First-principles data

| Formula | Space group | Functional | Remark | Volume per atom [Å³/atom] | experiment |
|---|---|---|---|---|---|
| Zr6RuS | P-1 | DFT (r2SCAN) | - | 21.1 | - |
| orthorhombic francium rubidium bromide (Fr4RbBr5) | No. 71 | r2SCAN+rVV10 | - | 48.0 | - |
| ZrTiTa2Sn2Te12 | P1 | rVV10 | - | 31.2 | - |
| monoclinic hafnium tantalum molybdenum carbide (HfTa2MoC3) | No. 8 | PET-MAD-S 1.6 (machine-learned potential) | - | 12.3 | - |
| tetragonal titanium niobium arsenide (TiNb2As) | No. 82 | DFT (r2SCAN) | - | 17.0 | - |
| rhombohedral Au3Cu intermetallic | No. 166 | EAM (force field) | - | 15.4 | Au3Cu (Pm-3m): volume 17.07 Å³/atom (diffraction) |
| orthorhombic ZrTi5NbBi intermetallic | No. 38 | DFT (PBEsol) | - | 18.2 | - |
| tetragonal barium copper oxide (BaCu2O2) | No. 141 | DFT (PBEsol) | - | 16.0 | volume 16.48 Å³/atom (diffraction) |
| monoclinic Ge2Sb2S2Te3 | No. 8 | rev-vdW-DF2 | - | 27.6 | - |
| D024 ZrPd3 | - | DFT (r2SCAN) | - | 16.0 | volume 15.74 Å³/atom (diffraction) |
| orthorhombic La4Cu4AsP3 | No. 44 | PET-OMat-S (machine-learned potential) | - | 20.4 | - |
| rhombohedral potassium lithium gold phosphide (KLi2Au3P2) | No. 166 | OFR2 | - | 20.7 | - |
| monoclinic HgZn4SeS3Te | No. 6 | DFT (PBEsol) | - | 22.5 | - |
| monoclinic Cs3PSeS2 | No. 8 | SevenNet-0 (machine-learned potential) | - | 39.1 | - |
| tetragonal Pb5MgTe3Se3 | No. 123 | DFT (r2SCAN) | - | 31.2 | - |
| orthorhombic Nb2WSiGe | No. 26 | DFT (LDA) | - | 15.4 | - |
| triclinic NiSeS5F2 | No. 1 | DFT (LDA) | - | 16.9 | - |
| monoclinic HgTeSe2 | No. 12 | DFT (LDA) | doubtful: it relaxed to a cell whose proportions differ from the given one's by over 8% | 25.6 | - |
| monoclinic magnesium lanthanum zirconium oxide (MgLa2ZrO6) | No. 14 | DFT (PBEsol) | - | 13.1 | - |
| hexagonal zirconium niobium tungsten nitride (ZrNbW2N4) | No. 187 | DFT (PBEsol) | - | 10.5 | - |
| tetragonal niobium cobalt carbide (NbCoC2) | No. 123 | hybrid DFT (HSE06) | - | 9.8 | - |
| tetragonal neptunium gold silicide (NpAu2Si2) | No. 139 | DFT (PBEsol) | - | 17.9 | volume 18.44 Å³/atom (diffraction) |
| MnSe2O5 | C2/c | DFT (PBEsol) | - | 13.8 | MnSe2O5 (Pbcn): volume 14.21 Å³/atom (diffraction) |
| orthorhombic rubidium potassium platinum telluride (RbKPtTe2) | No. 44 | AM05 | - | 33.9 | - |